DFT results

HSE06 gives HfSnO4 (P2/c) a computed least direct gap of 5.32 eV.

r2SCAN+D4 gives triclinic Bi2AsS2 (P-1) a computed least direct gap of 1.16 eV.

HSE06 gives tetragonal K2BaSnTe4 (I-42m) a computed least direct gap of 1.57 eV and a computed band gap with spin-orbit coupling of 1.48 eV.

HSE06 gives monoclinic Sr2ZnMoO6 (P21/c) a computed least direct gap of 3.84 eV and a computed band gap with spin-orbit coupling of 3.61 eV. Experimentally, Sr2ZnMoO6 (I4/m) has a band gap of 2.7 eV (powder, diffuse reflectance).

HSE06 gives monoclinic Li3BiBr6 (C2/m) a computed least direct gap of 4.11 eV.

HSE06 gives Ba2HgO3 (R-3m) a computed least direct gap of 3.56 eV, a computed band gap with spin-orbit coupling of 3.48 eV, a density of 6.39 g/cm³ and an energy above competing phases of 10 meV/atom.

HSE06 gives tetragonal CrGeSbO6 (P42nm) a computed least direct gap of 3.99 eV, a density of 6.19 g/cm³ and an energy above competing phases of -7 meV/atom.

HSE06 predicts that Th2S3-type Ti2O3 (Pnma) has a computed least direct gap of 1.01 eV, a density of 5.37 g/cm³ and an energy above competing phases of 81 meV/atom. Experiment gives Ti2O3 (corundum, R-3c) a density of 4.574 g/cm³ (298 K, X-ray diffraction).

r2SCAN+U predicts that Li7W5O16 (P1) has a computed least direct gap of 2.03 eV.

r2SCAN+rVV10 gives rhombohedral dibismuth triselenide (R-3m) a computed least direct gap of 0.61 eV. In the lab, it shows a band gap of 0.27 eV (tetradymite, 298 K).

HSE06 predicts that monoclinic Sr2Ag2ZrS5 (C2/m) has a computed least direct gap of 1.47 eV.

r2SCAN predicts that tetragonal plumbous oxide (PbO) (P4/nmm) (spin-unpolarized) has a computed least direct gap of 2.53 eV. In experiments on PbO (P4/nmm), the smallest direct gap is 2.84 eV (300 K, optical absorption).

HSE06 gives orthorhombic Ge4Se3S (Pmn21) a computed least direct gap of 1.18 eV.

HSE06 gives triclinic Ba4ZrN4 (P-1) a computed least direct gap of 1.80 eV and a computed band gap with spin-orbit coupling of 1.80 eV.

r2SCANh gives CsCu2VSe4 (Ama2) a computed least direct gap of 1.87 eV, a density of 4.82 g/cm³ and an energy above competing phases of -25 meV/atom.

HSE06 predicts that tetragonal SrAu2S2 (I41/amd) has a computed least direct gap of 2.57 eV.